First-principles data

crystal; space group; system; method; remark; result; lab value
TaMnCoAl; F-43m; -0.75% uniaxial strain along [110]; GGA-PBE; -; "E(ε) − E(0) 0.729 meV per atom; uniaxial stress (+ tensile, − compressive) -2.377 GPa"; -
V2SbAsS6; Cm; -; WC; -; "DOS within ~0.2 eV of E_F 0.532 states/eV per atom; spin polarisation near the Fermi level 99.54 %; highest spin magnetic moment among all atomic sites 1.965 Bohr magnetons"; -
ZrHf2NbN4; Cmmm; -; PET-MAD-S 1.6 (machine-learned potential); -; "modulus of rigidity (Hill average) 109.8 GPa; isotropic Young's modulus in the Voigt–Reuss–Hill (VRH) scheme 283.9 GPa; Voigt-Reuss-Hill Poisson ratio ν_VRH 0.293; aggregate compressional wave velocity V_P 5.914 km/s; polycrystalline transverse sound velocity 3.200 km/s; θ_D^el 470.2 K"; -
CsPbI2Br perovskite; P4/mmm; -; SCAN; -; hole eff. mass (directional harmonic avg.) 0.147 mₑ; -
MnCo7; P4/mmm; -1.2% biaxial strain in the (001) plane; PET-OMat-S (machine-learned potential); -; "E(ε) − E(0) 2.169 meV per atom; direction-averaged in-plane stress σ_ip (positive for tension) -2.641 GPa"; -
LaZn; Pm-3m; -; LDA; -; volume per atom 24.1 Å^3/atom; volume 26.37 Å³/atom (diffraction)
ordered Mo0.5W0.5Sb; P-3m1; on the lattice of CrWSb2; GGA-PBE; -; "⟨v_F⟩ 3.222 10⁵ m/s; spin polarisation near the Fermi level -9.44 %; highest spin magnetic moment among all atomic sites 0.837 Bohr magnetons"; -
PbSi3C3Sn; P3m1; +1.6% biaxial strain in the (0001) plane; r²SCAN; doubtful: the k-mesh, or the interpolation on it, may be too coarse; DOS within ~0.2 eV of E_F 0.192 states/eV per atom; -
TiRu2NbO8; Cmmm; -; PET-OMat-S (machine-learned potential); -; bulk elastic modulus 214 GPa; -
Ni3Ga2Sn2; Cm; +1% uniaxial strain along [100]; r2SCAN+rVV10; -; DOS within ~0.2 eV of E_F 0.453 states/eV per atom; -
VSe; Cmcm; -; GGA-PBEsol; -; volume per atom 16.7 Å^3/atom; VSe (P63/mmc): volume 16.59 Å³/atom (diffraction)
Y2PCl3; P4/mmm; -; GGA-PBEsol; -; "lattice parameter a 5.471 Å; length of lattice vector c 5.230 Å; D_calc 3.342 g/cm³; ⟨d_NN⟩ 2.655 Å; min. Y–1NN distance 2.615 Å; longest Y–neighbour distance in the first coordination sphere 2.736 Å"; -